Simulation summary

Crystal & Space group & Case & Theory & Result & observed \\
\hline
rhombohedral Pt$_2$CuZn & R-3m, No. 166 & NSP calculation & r2SCAN meta-GGA & volume per atom 13.7 A^3/atom & - \\
monoclinic Be(HCO$_3$)(OH) & P2$_1$, No. 4 & - & HSE06 hybrid DFT & ΔE$_f$ -1.62 eV atom⁻¹ & - \\
rhombohedral HSi$_2$O$_3$Cl & R3, No. 146 & - & PBE0 & bandgap calculated with the PBE0 hybrid functional 8.59 eV & - \\
beta-SeO2 & Pmc21 & - & r2SCAN+rVV10 & ΔE$_f$ -0.75 eV atom⁻¹ & SeO2 (P42/mbc): formation enthalpy -0.779 eV/atom (298 K) \\
monoclinic NaLiCu$_2$O$_4$ & Cm, No. 8 & - & r2SCAN meta-GGA & volume per atom 11.2 A^3/atom & - \\
monoclinic CaCr$_2$O$_6$ & C2/c, No. 15 & - & r2SCAN+rVV10 & volume per atom 11.1 A^3/atom & - \\
orthorhombic SrHfO$_3$ & Cmcm, No. 63 & - & r2SCAN meta-GGA & volume per atom 13.5 A^3/atom & - \\
rhombohedral WSe$_2$ & R3m, No. 160 & - & HSE06 hybrid DFT & theoretical E$_{gap}$ 1.72 eV & WSe2 (phase not stated): band gap 1.2 eV (indirect, bulk, p-type) \\
cubic Rb$_2$KGaF$_6$ & - & - & r2SCAN meta-GGA & rubidium p-band centre (occupied states only) -7.02 eV; offset of the lower fluorine p-band edge above the upper rubidium p-band edge 4.22 eV & - \\
tetragonal KAgCl$_2$ & I4$_1$/amd, No. 141 & - & r2SCAN+rVV10 & theoretical E$_{gap}$ 2.86 eV & - \\
rhombohedral Cs$_2$KAu$_3$Sb$_2$ & R-3m, No. 166 & - & r2SCAN+rVV10 & density 6.77 g/cm^3; cohesive energy 2.93 eV atom⁻¹ & - \\
monoclinic Cs$_4$PdPb$_4$Te & C2/m, No. 12 & - & r2SCAN+rVV10 & density 6.30 g/cm^3; energy relative to competing phases 11 meV per atom; cohesive energy 2.86 eV atom⁻¹; electronic DOS g(E$_F$) 0.17 per eV per atom & - \\
orthorhombic TiMoNi$_2$B$_2$ & Pmn2$_1$, No. 31 & - & r2SCAN meta-GGA & G 172 GPa; Young's modulus (Y) 427 GPa & - \\
hexagonal Tm$_4$SiN$_3$ & P6$_3$/mmc, No. 194 & - & r2SCAN meta-GGA & volume per atom 15.7 A^3/atom & - \\
monoclinic ZnMnFeF$_6$ & C2/m, No. 12 & - & DFT (PBE) & ferromagnetic stabilization energy relative to the lowest competing magnetic order -31 meV per magnetic atom & - \\
orthorhombic MgCoZn & Imma, No. 74 & - & r2SCAN meta-GGA & ΔE$_f$ -0.09 eV atom⁻¹ & - \\
rhombohedral RbPF$_6$ & R-3m, No. 166 & - & DFT (PBE) & density 2.99 g/cm^3; energy relative to competing phases -184 meV per atom; cohesive energy 4.19 eV atom⁻¹ & - \\
trigonal CsNaBa$_2$U$_2$O$_9$ & P-3m1, No. 164 & - & r2SCAN meta-GGA & volume per atom 16.6 A^3/atom & - \\
monoclinic TaAs$_2$ & C2/m, No. 12 & - & DFT (PBE) & volume per atom 18.3 A^3/atom & - \\
orthorhombic K$_2$AgAs & Cmcm, No. 63 & - & r2SCAN meta-GGA & volume per atom 29.7 A^3/atom & K2AgAs (C2221): volume 29.86 Å³/atom (diffraction) \\
Lu2TaNbO8 & P2 & - & DD-r2SCANH with spin-orbit coupling & theoretical E$_{gap}$ 5.97 eV & - \\
monoclinic NaGe$_2$N$_3$ & Cm, No. 8 & - & DD-r2SCANH with spin-orbit coupling & smallest vertical gap relative to the band gap E$_g$, both from DD-r2SCANH 0.03 eV & - \\
orthorhombic Na$_3$AlAs$_2$ & Ibam, No. 72 & - & HSE06 hybrid DFT & theoretical E$_{gap}$ 1.68 eV & - \\
monoclinic CuMnO$_2$ & - & - & r2SCAN+rVV10 & net magnetic moment μ 0.00 μB/atom & - \\